trigonal H₂NiO₂ (P3̄m1, no. 164), -0.75% (0001) biaxial strain | r²SCAN+rVV10 (remark: without LO-TO splitting) | maximum zone-center phonon frequency (no LO-TO splitting): 3755 1/cm; vs experiment: unstrained H2NiO2 (beta, brucite type, P-3m1): highest zone-centre phonon 3636 cm⁻¹ (powder, 300 K, FTIR transmission)